Task: estimate the rigid-ion Morse (force field) result for orthorhombic BaSrZr2O6 (space group Pmm2) (-0.5% uniaxial deformation along [010]) (remark: doubtful).
Answer: strain energy 0.421 meV/atom and axial stress under uniaxial loading (tensile positive) -1.867 GPa

Q: What does EAM (force field) give for cubic Fe (space group Fm-3m)?
A: The bulk modulus B0 is 52 GPa.
Experiment gives Fe (α, Im-3m) a bulk modulus of 170 GPa.

Q: What does PBE give for triclinic LuTaO4 (space group P1)?
A: The V/N is 12.9 Å³ per atom.
Experimentally, LuTaO4 (P2/c) has a volume of 11.92 Å³/atom (diffraction).

Q: What does r2SCAN+rVV10 give for a two-dimensional crystal of SnGeSe2 (+3% in-plane biaxial strain)?
A: The strain energy is 10.86 meV/atom and the avg. in-plane σ2D (tension > 0) is 2.436 N/m.

Task: estimate the LAK result for trigonal Nb6WC2N5 (space group P3m1) (biaxially strained by +0.5% in the (0001) plane).
Answer: DOS within ~0.4 eV of EF 0.273 states/eV per atom

Task: estimate the PBE result for rhombohedral Ag3Co3Sn2 (space group R3m) (FM spin arrangement).
Answer: V/N 15.9 Å³ per atom

Q: What does GLLB-SC give for wurtzite AlP (space group P63mc)?
A: The theoretical E_gap is 3.33 eV.
In the lab, AlP (phase not stated) shows a band gap of 2.45 eV (approximate).

Q: What does PBE+D3 give for tetragonal Cs2CuInBr6 (space group I4/mmm) (biaxially strained by -0.75% in the (110) plane)?
A: The theoretical E_gap is 0.66 eV.

Task: estimate the PBE+D3 result for tetragonal Li2SrGeS4 (space group I-42m).
Answer: theoretical minimum direct band gap 2.127 eV
As measured, Li2SrGeS4 (I-42m) has a band gap of 3.75 eV (tetragonal).

Q: What does GLLB-SC give for BaCaTi2O6 (space group P4/mmm) (remark: doubtful)?
A: The reciprocal of the direction-averaged inverse hole effective mass is 1.810 m₀.

Q: What does PBE give for beta-pyrochlore CsW2O6?
A: The DOS within ~0.4 eV of EF is 0.505 states/eV per atom.

Task: estimate the PBEsol result for orthorhombic Pd3Cu (space group Cmmm) (biaxially strained by -1.6% in the (001) plane).
Answer: DOS within ~0.2 eV of EF 1.092 states/eV per atom, mean carrier speed at the Fermi energy 3.327 10⁵ m/s and mean in-plane stress σ∥ (positive = tensile) -4.859 GPa

Q: What does LDA give for orthorhombic HCoSe2 (space group Cmcm) (lattice fixed to that of HFeSe2)?
A: The DOS within ~0.2 eV of EF is 0.408 states/eV per atom.

Q: What does PBE+U give for trigonal LiNiGaF6 (space group P-31c)?
A: The formation energy from the elements is -2.80 eV/atom.

Task: estimate the LDA result for CuIr2P2I2 (space group F-43m).
Answer: theoretical E_gap 0.00 eV

Q: What does LDA give for rhombohedral LaFeO3 (FM spin arrangement)?
A: The net spin moment is 0.60 μB per atom.
In the lab, LaFeO3 (orthorhombic perovskite, Pnma) shows a saturation moment per atom of 0.0088 μB (single crystal, in a saturating field, weak ferromagnetic moment of canted antiferromagnet, bulk).

Task: estimate the WC result for tetragonal TaTiN2 (space group P4/mmm).
Answer: mean carrier speed at the Fermi energy 9.023 10⁵ m/s

Task: estimate the PBEsol result for monoclinic Zn2GeP2I2 (space group C2).
Answer: theoretical minimum direct band gap 0.886 eV

Q: What does PBE give for half-Heusler MgCuSb?
A: The DOS within ~0.2 eV of EF is 0.155 states/eV per atom, the mean carrier speed at the Fermi energy is 6.652 10⁵ m/s, the GH is 36.07 GPa, the Young's modulus E in the Hill approximation is 91.71 GPa, the elastic stiffness constant C11 is 102.8 GPa and the elastic stiffness constant C12 is 48.96 GPa.

Task: estimate the PBEsol result for orthorhombic GeSi3 (space group Imm2) (biaxially strained by +0.5% in the (010) plane).
Answer: unit-cell edge length a 3.893 Å, lattice parameter b 12.77 Å, cell parameter along the c axis 6.734 Å, crystallographic density Dx 3.114 g/cc, average nearest-neighbour interatomic distance 2.373 Å and shortest Ge–X distance (X in the first shell) 2.396 Å

Q: What does r2SCAN give for trigonal GaAlN2 (space group P3m1)?
A: The ΔE (vs. Pmc21 phase) is 5.71 meV/atom.

Q: What does PET-OMat-S (machine-learned potential) give for orthorhombic Fe2CoPt2Ni3 (space group Pmm2)?
A: The GH is 93.18 GPa and the Young's modulus E in the Hill approximation is 225.7 GPa.

Q: What does PBE+D3 give for zircon-type LuPO4 (space group I41/amd) (at 10 GPa)?
A: The V/N is 11.0 Å³ per atom.
In the lab, LuPO4 (I41/amd) at ambient pressure shows a volume of 11.45 Å³/atom (diffraction).

Task: estimate the Stillinger-Weber (force field) result for zinc-blende HgSe (space group F-43m) (at 2 GPa).
Answer: V/N 27.1 Å³ per atom
Measurements on HgSe (F-43m) at ambient pressure find a volume of 28.07 Å³/atom (diffraction).